{"compound": "In2Al2PSb3", "space_group": "No. 35", "method": "PBEsol", "incompressibility [GPa]": 53}
{"compound": "SrPbScBiO6", "space_group": "No. 146", "method": "MVS", "electron effective mass m* [m₀]": 0.65}
{"compound": "Cs4KAu5", "space_group": "P4/mmm", "method": "WC", "heat of formation [eV/atom]": -0.24}
{"compound": "rutile lead dioxide", "method": "optB88-vdW", "heat of formation [eV/atom]": -0.91, "measured": "formation enthalpy = -277 kJ/mol (rutile, 298 K)"}
{"compound": "Pb2SeTe", "space_group": "No. 129", "system": "neutral Te antisite on the Se site, 32-atom cell", "method": "mTASK", "computed largest eigenvalue gap in the neighborhood of the Fermi level [eV]": 1.313, "computed highest occupied to lowest unoccupied eigenvalue gap [eV]": 1.313, "measured": "undoped PbSe0.5Te0.5 (alloy, Fm-3m): band gap = 0.3 eV (300 K, optical gap)"}
{"compound": "BaPd6Sb4", "space_group": "P-6m2", "system": "neutral Sb-on-Pd antisite (11-fold site), 33-atom cell", "method": "r2SCAN", "remark": "doubtful: the result may have an error that comes from the set-up or the analysis", "average outward relaxation of the first-neighbor shell around the defect [angstrom]": 0.099}
{"compound": "rock-salt neptunium monosulfide", "system": "(001) surface plane, 5.4 Å film", "method": "PBEsol", "vacuum work function [eV]": 3.08}
{"compound": "SrBi2S6", "space_group": "No. 162", "method": "r2SCAN", "heat of formation [eV/atom]": -0.39}
{"compound": "Mn3Ir", "space_group": "No. 221", "method": "PBEsol+DMFT", "largest persistent d-electron local moment in the paramagnet [μ_B]": 3.726, "maximum short-time (τ = 0) d-shell moment [μ_B]": 3.860}
{"compound": "Mg8ScPt6", "space_group": "No. 148", "system": "(11-20) surface plane, 7.7 Å film", "method": "PBEsol", "vacuum work function [eV]": 4.03}
{"compound": "BaSr2Si3O9", "space_group": "R3m", "method": "HSE06", "computed band-gap energy [eV]": 6.11}
{"compound": "WMo4S10", "space_group": "No. 8", "system": "two-dimensional structure, 1 layer", "method": "PET-OMat-S+D3(BJ) (machine-learned potential)", "cleavage energy E_cl [J m⁻²]": 0.49}